Compound & Symmetry & System & Theory & Remark & Result & experimental value \\
\hline
AgFe2SbTe4 & Aem2, #39 & +2.4% biaxial strain parallel to (001), zero out-of-plane strain & DFT-HSE06 & doubtful & calculated smallest direct gap 0.549 eV & - \\
C8H7NO2 & P21, #4 & pressurized to 1 GPa & GLLB-SC & - & calculated smallest direct gap 4.083 eV & - \\
arsenic monosulfide & C2/c, #15 & pressurized to 1.5 GPa & DSH & - & calculated smallest direct gap 2.529 eV & - \\
B2PAs & R3m, #160 & (10-10) in-plane biaxial strain of +2.4% & WC & - & calculated smallest direct gap 2.482 eV & - \\
PbHg2ZnTe4 & P-4m2 & - & r²SCAN+rVV10+SOC & - & calculated smallest direct gap 0.678 eV & - \\
In3Ga2N5 & C2/m & - & DFT-HSE06 & - & calculated smallest direct gap 1.700 eV & - \\
CdScAlSe2Te2 & C2 & - & DFT-HSE06 & - & calculated smallest direct gap 2.371 eV & - \\
Cs2SrSe2O8 & R-3m, #166 & - & MS0 & - & calculated smallest direct gap 4.564 eV & - \\
carbon disulfide & Cmce, #64 & +4.5% biaxial strain parallel to (010), zero out-of-plane strain & DFT (LDA) & doubtful: it relaxed to a cell whose proportions differ from the given one's by over 8% & calculated smallest direct gap 2.853 eV & - \\
low cristobalite (silica) & - & - & PBEsol+D3 & - & calculated smallest direct gap 5.786 eV & SiO2 (P42/mnm): optical gap = 8.75 eV (single crystal, 290 K, optical absorption threshold) \\
Ta2Ga2O2BrCl7 & P1, #1 & - & LC-ωPBE & - & calculated smallest direct gap 7.459 eV & - \\
CaAgTeF & P4/nmm, #129 & -0.5% strain applied along the [001] axis & DFT-HSE06 & - & calculated smallest direct gap 2.174 eV; energy relative to the unstrained cell 0.113 meV/atom; uniaxial stress, positive in tension -0.255 GPa & - \\
SrGa2PtO6 & R-3 & - & LAK & - & calculated smallest direct gap 3.244 eV & - \\
C2H6N4Se2 & P21/c, #14 & - & rVV10 & - & calculated smallest direct gap 1.188 eV & - \\
TlLi2BiCl6 & R-3, #148 & - & DFT-HSE06 & - & calculated smallest direct gap 4.279 eV & - \\
AgAlO2 & P63/mmc & - & DD-RSH-CAM & - & calculated smallest direct gap 4.825 eV & - \\